Simulation summary

- Sb2 Se1 Te2 [R3m, #160], 2D form, 3L: PBE+D3 (remark: doubtful) ionization energy 4.20 eV
- Nb1 Se2 Te2 W1 [P-6m2, #187]: optB88-vdW (remark: doubtful) density of states within about 0.4 eV of the Fermi level 0.495 states/eV per atom
- orthorhombic Ca3NAs, (001) slab, 13.3 Å slab: MACE-MPA-0 (machine-learned potential) surface energy 0.78 J/m²
- Ga1 In1 S3 [Cc, #9], (010) slab, 6.7 Å slab: rSCAN electron affinity 4.74 eV
- chalcopyrite ZnGeP2: PBE formation energy -0.23 eV per atom; vs experimental value: formation enthalpy = -96.7 kJ/mol
- HfVN2 [P-6m2], (11-20) surface, 7.1 Å film: PBEsol mean distance to the nearest neighbour 1.992 Å, distance between the film's outermost nuclei 5.603 Å, shortest distance between two atoms 1.956 Å
- wurtzite AlN [P63mc], (11-20) surface, 9.3 Å film: MEAM (force field) surface energy 1.78 J/m²
- Bi1 Sb1 Sn1 Te4 [R3m, #160], neutral point defect Vac_{Sb}, simulation box of 28 atoms: rev-vdW-DF2 mean outward shift of the defect site's first shell of neighbours -0.012 Å, largest shift of a host atom 0.198 Å
- Al5 Ni2 [P63/mmc, #194], point defect Fe_{Ni} (9-fold site), 1 of 8 replaced: SCAN density of states within about 0.4 eV of the Fermi level 0.338 states/eV per atom
- N2 O1 Si1 Ti1 [Cc, #9], (010) slab, 11.6 Å slab: SevenNet-l3i5 (machine-learned potential) surface energy 1.45 J/m²
- ordered In0.25Ga0.75Te0.5Se0.5 [P3m1, #156]: r2SCAN+D3(BJ) lattice constant a 3.985 Å, lattice constant c 16.67 Å
- Sc1 Zn3 [P63/mmc, #194], (0001) slab, 4.4 Å slab: PBE mean distance to the nearest neighbour 2.705 Å, distance between the film's outermost nuclei 2.582 Å, shortest distance between two atoms 2.671 Å
- R-Nb2O5, (100) slab, 12.9 Å slab: revPBE electron affinity 4.15 eV; vs experimental value: Nb2O5 (phase not stated): electron affinity = 4.25 eV (from conduction band minimum versus vacuum)
- 2H-WTe2 [P63/mmc], sheet, 2 layers: HSE06 electron affinity 3.55 eV
- ordered Hg0.5Cd0.5 [R-3m, #166], (11-20) slab, 3.5 Å slab: PBEsol work function 3.90 eV
- Ni1 W1 [P4/mmm, #123], (110) slab, 5.6 Å slab: r²SCAN surface energy 3.15 J/m²
- HfTiNb2O8 [C222]: PBE magnetic moment 0.10 μB per atom
- TaTi3Si4 [Pmmm]: PBEsol lattice constant a 3.555 Å, lattice constant b 4.314 Å, lattice constant c 7.556 Å
- β-GaSe [P63/mmc], sheet, 3 layers: PBE+D3(BJ) cleavage energy 0.30 J/m²
- Br3 Cs1 V1 [P63/mmc, #194], neutral point defect Va_{Br}, simulation box of 30 atoms: PBE (remark: not the ground state) net spin moment of the cell 19 μB, largest spin moment on one atom 3.315 μB
- ordered Sc0.25Al0.25Ga0.5N [R3m, #160], neutral point defect Al_{Ga} (site 1 of 2), (0001)-oriented, in-plane biaxial strain of +0.8%, supercell size 32 atoms: HSE06 calculated widest gap near the Fermi level 2.441 eV, calculated gap between filled and empty levels 2.441 eV
- O2 Si1 [I-4, #82], (110) slab, 6.3 Å slab: PBE ionization energy 8.13 eV; vs experimental value: O2 Si1 (amorphous): ionisation energy = 9.4 eV
- Cd1 I4 Pb1 [P2/m, #10]: HSE06 calculated smallest direct gap 3.355 eV
- InGaAs2 [Pmn21], (100) surface, 12.4 Å film: PET-OMat-S (machine-learned potential) surface energy 0.39 J/m²
- chalcopyrite CdGeAs2 [I-42d, #122], neutral point defect Ge_{As}, 32-site supercell, all Δμ = 0 relative to the elemental phases: PET-OMat-S+D3(BJ) (machine-learned potential) formation energy 0.62 eV
- sulvanite-type Cu3TaSe4: PBE0 calculated band gap 3.30 eV; vs experimental value: band gap = 2.43 eV (powder, optical absorption)
- N2 Nb1 Zr1 [P-6m2, #187]: r²SCAN density of states within about 0.2 eV of the Fermi level 0.377 states/eV per atom, mean Fermi velocity 4.266 10⁵ m/s
- YSc2AlN4 [C2/m]: PET-OMAD-S (machine-learned potential) shear modulus (Hill average) 127.7 GPa, Young's modulus (Hill average) 312.9 GPa, Poisson's ratio (Hill average) 0.225, longitudinal speed of sound in a polycrystal 8.661 km/s, transverse speed of sound in a polycrystal 5.162 km/s, elastic Debye temperature 757.3 K
- calcite-type ScBO3: PBE volume 10.3 Å³ per atom; vs experimental value: volume = 9.93 Å³/atom (diffraction)
- InGaB6N4P4 [Cm]: PBE+D3(BJ) (remark: doubtful: it includes the strain energy of another functional's geometry) formation energy -0.11 eV per atom
- HfZr2Se6 [R-3], sheet, 3 layers: PBE hole mass (harmonic mean over directions) 0.184 m_e
- NbIrSi [Pnma], (001) surface, 10.9 Å film: PBEsol density of states within about 0.2 eV of the Fermi level 0.701 states/eV per atom